La2CrAlO6 (P4/mmm); mTASK (remark: not the ground state); magnetic moment per atom: 0.30 μB per atom
diantimony trisulfide (No. 11); r2SCAN+D4; threshold energy for strong absorption (10 per micrometer): 1.604 eV; R(589 nm): 47.08 %; optical constant n at 589 nm: 4.547; k at 589 nm: 1.897; optical constant n at 193 nm: 1.285; k at 193 nm: 1.944; vs experiment: Sb2S3 (amorphous): refractive index 2.943 (at 800 nm, ellipsometry)
Fe2TiSi (No. 225), in the TiFe2Ge lattice; DFT-PBEsol; polycrystalline shear modulus in the Voigt-Reuss-Hill approximation: 137.3 GPa; Young's modulus E in the Hill approximation: 337.0 GPa; elastic stiffness c11: 402.5 GPa; elastic stiffness c12: 106.9 GPa; elastic stiffness c44: 130.8 GPa
Al2CoIr2FeTi2 (No. 115); DFT-r2SCAN (remark: doubtful: it includes the strain energy of another functional's geometry); E_form: -0.87 eV/atom
Pb4Cd2Se5Te (P-3m1); DFT-HSE06; effective mass of electrons: 0.17 mₑ
GaCo8 (No. 139); MACE-MPA-0 (machine-learned potential); bulk modulus: 180 GPa
PbIn2Cl2Br2 (No. 12); optB88-vdW; hole effective mass m_h* harmonically averaged over directions: 0.686 mₑ
Cd2SnZn2Te5 (P1), Cm order with 37% unlike pairs; DFT-HSE06 (remark: doubtful: it includes the strain energy of another functional's geometry); relative energy E_rel (reference: Imm2 ordering): -3.374 meV per atom
CsHF2 (P63/mmc); SevenNet-0 (machine-learned potential) (remark: without LO-TO splitting); highest-frequency Γ mode without LO–TO splitting: 1958 1/cm
Pd2GdP2 (No. 139); DFT-PBEsol; E_form: -1.04 eV/atom
Ni4Pd4Fe (No. 139); PET-OMat-S (machine-learned potential) (remark: without LO-TO splitting); highest-frequency Γ mode without LO–TO splitting: 240 1/cm
TiFe2Ga (Fm-3m); LDA (VWN); average v_F: 1.800 10⁵ m/s; spin polarisation in the vicinity of the Fermi level: -79.94 %; maximum spin magnetic moment on a single atom: 0.609 μ_B
GeBi2Te4 (No. 166); SCAN+rVV10 (remark: doubtful: it includes the strain energy of another functional's geometry); E_form: -0.12 eV/atom; vs experiment: formation enthalpy -149.8 kJ/mol (powder, 298 K, EMF of concentration cells)
ZnPb4S5 (No. 166), in the Pb4CdS5 lattice; DFT-r2SCAN; hole effective mass m_h* harmonically averaged over directions: 0.203 mₑ
Ca2SbH (No. 129); DFT-HSE06; unit-cell edge length a: 4.609 angstrom; lattice parameter c: 8.645 angstrom; crystallographic density D_x: 3.670 g/cc; average nearest-neighbor distance ⟨d_NN⟩: 2.535 angstrom
CoFe8 (No. 139); PET-OMat-S (machine-learned potential); V/N: 11.5 Å3/atom
GaInSTe (No. 46), pressurized to 6 GPa; DFT-r2SCAN; unit-cell edge length a: 6.620 angstrom; unit-cell parameter b: 7.450 angstrom; lattice parameter c: 7.629 angstrom; crystallographic density D_x: 6.076 g/cc; average nearest-neighbor distance ⟨d_NN⟩: 2.706 angstrom; distance from gallium to the furthest atom in its first coordination sphere: 3.310 angstrom
carbon ditelluride (No. 64); r2SCAN+rVV10; threshold energy for strong absorption (10 per micrometer): 1.309 eV; R(589 nm): 41.28 %; optical constant n at 589 nm: 3.067; k at 589 nm: 2.086; optical constant n at 193 nm: 2.081; k at 193 nm: 0.812
Ni7Ta2 (No. 12); EAM (force field) (remark: without LO-TO splitting); highest-frequency Γ mode without LO–TO splitting: 439 1/cm
Ge6SnSe8 (No. 148), +1.2% shear deformation between [1-100] and [0001]; BEEF-vdW; computed lowest direct bandgap: 0.534 eV
RbAu2PSe4 (I222), +0.75% biaxial strain in the (001) plane; DFT-HSE06; computed band gap: 2.23 eV
C26H18N4Ni (Cmc21), at 2 GPa; optB88-vdW; computed band gap: 1.26 eV
Pb3SeTe2 (No. 59); DFT-HSE06; computed band gap: 0.86 eV
Cu2AgFrS2 (No. 15), ordered, space group P-1; DFT-PBEsol; hole effective mass m_h* harmonically averaged over directions: 0.640 mₑ; highest Gamma-point phonon wavenumber of the calculated cell: 427.6 1/cm; relative energy taking the C2/m atomic ordering with 67% unlike-species pairs as zero: 1.681 meV per atom
Y3ScGeBiSe2 (No. 6); DFT-PBEsol; D(E) averaged from about 0.2 eV below to about 0.2 eV above E_F: 0.284 states/eV per atom
Ni2Pt5Co2Pd (No. 10), under uniaxial strain of +2% in the [100] direction; DFT-r2SCAN; unit-cell edge length a: 4.703 angstrom; unit-cell parameter b: 2.694 angstrom; lattice parameter c: 10.98 angstrom; crystallographic density D_x: 15.86 g/cc; average nearest-neighbor distance ⟨d_NN⟩: 2.628 angstrom; shortest bond length from Ni to its first coordination sphere: 2.637 angstrom
TaHf2Se4Te2 (No. 12), +1.5% shear deformation between [010] and [001]; r2SCAN+D3(BJ); average nearest-neighbor distance ⟨d_NN⟩: 2.663 angstrom; shortest bond length from Se to its first coordination sphere: 2.620 angstrom; distance from selenium to the furthest atom in its first coordination sphere: 2.699 angstrom
InRhFeZr (No. 216); RPA@r2SCAN; E_form: -0.47 eV/atom
MgGa2GeN4 (Amm2); DFT-HSE06; relative energy E_rel (reference: I-42m ordering): 117.6 meV per atom
trimanganese silicide (No. 194); DFT-PBEsol (remark: not the ground state); magnetic moment per atom: 0.99 μB per atom
AmRbO2F2 (No. 166); DFT-PBEsol (remark: doubtful); computed band gap: 0.00 eV
Mo6NiTa2 (No. 12); PET-OMat-S (machine-learned potential); E_form: 0.03 eV/atom